DFT results

[vdW-DF-C09] Cr₂GaN in R3m, spins ferromagnetic: net spin moment = 0.10 μB per atom
[r²SCAN] CrN in I4/mmm, -2% uniaxial strain along [100]: net spin moment = 0.00 μB per atom
[GGA-PBEsol] TaCo₂Pd in Pmmn: net spin moment = 0.20 μB per atom
[r²SCAN+D3(BJ)] CuS₂C₂O₆F₆ in P1̄, -1% uniaxial strain along [010]: net spin moment = 0.06 μB per atom
[r²SCAN] Fe₇Pd in I4/mmm: net spin moment = 2.48 μB per atom
[GGA-PBEsol] FeCo₄Ga₃ in P4/mmm: net spin moment = 0.66 μB per atom
[r²SCAN] MnCuZn₆ in P4/mmm, +3% biaxial strain in the (001) plane: net spin moment = 0.44 μB per atom
[OFR2] D022 VPt₃: net spin moment = 0.22 μB per atom [lab value: saturation moment per atom 0.025 μB (4.2 K, high-field magnetization to 150 kOe)]
[GGA-PBEsol] FePd4In5 in P4/mmm: net spin moment = 0.18 μB per atom
[OFR2] Ni, +1.5% biaxial strain in the (110) plane, other dimensions held: net spin moment = 0.68 μB per atom [lab value: unstrained Ni (Fm-3m): saturation moment per atom 0.616 μB (extrapolated to 0 K)]
[HLE17] Mn₂GaAl in P4/mmm: net spin moment = 1.58 μB per atom
[r²SCAN] Mn₂Zr₂CSn₂ in I4/mmm: net spin moment = 1.05 μB per atom
[HISS] Tl₂PuCl₆ in P3̄m1: net spin moment = 0.44 μB per atom
[BEEF-vdW] Mn₅Co₆Zn in Cmmm: net spin moment = 1.60 μB per atom
[GGA-PBEsol] Mn₅B₂ in C2/c, +2% uniaxial strain along [010]: net spin moment = 0.25 μB per atom
[HSE] CdCoF₅ in Immm, +2.4% shear strain between [010] and [001] (remark: doubtful: two programs disagree under PBEsol): net spin moment = 0.57 μB per atom
[GGA-PBEsol] H₆VO₃F₃ in R3m, at 3 GPa: net spin moment = 0.15 μB per atom
[rVV10] VMo₂Se₂Te₄ in P3m1, on the lattice of HfMo2Se2Te4: net spin moment = 0.12 μB per atom
[r²SCAN] LiMnAu₄Zn₂ in P4/mmm (remark: not the ground state): net spin moment = 0.54 μB per atom
[rMS-RPBEl] CrAu₃ in P6₃/mmc, spins up-up-down-down: net spin moment = 0.00 μB per atom
[LDA (VWN)] GdSn3 in Pm-3m (remark: not the ground state): net spin moment = 1.69 μB per atom
[rMS-RPBEl] CrPd2 in P21/m, +2.4% biaxial strain in the (001) plane: net spin moment = 0.00 μB per atom
[SOGGA] PtCo₃B₂ in Fmm2, on the lattice of NiCo3B2: net spin moment = 0.37 μB per atom
[GGA-PBEsol] V₆AlGa in P4̄m2, -1.5% biaxial strain in the (001) plane: net spin moment = 0.00 μB per atom
[rev-vdW-DF2] NbV₂Se₄Te₂ in P3m1, spins ferromagnetic: net spin moment = 0.26 μB per atom
[r²SCAN] Ti₃VO₈ in Immm, +1.5% biaxial strain in the (100) plane: net spin moment = 0.08 μB per atom
[MVS] GdPdGa in P-62m: net spin moment = 2.46 μB per atom
[LDA] UO2Br in Cmcm, +2.4% uniaxial strain along [100]: net spin moment = 0.25 μB per atom
[GGA-PBEsol] Ag₂Cr₃NbS₈ in R3̄m, spins up-up-down: net spin moment = 0.21 μB per atom
[GGA-PBEsol] MnFeZn₄ in Immm, +1.12% shear strain between [100] and [001]: net spin moment = 0.86 μB per atom
[HSE] Cs₂BaIrO₄ in I4̄m2 (remark: not the ground state): net spin moment = 0.00 μB per atom
[TM] Hf₂Ir₂Co₂GaAl in P4̄m2, -2.4% biaxial strain in the (001) plane (remark: doubtful): net spin moment = 0.25 μB per atom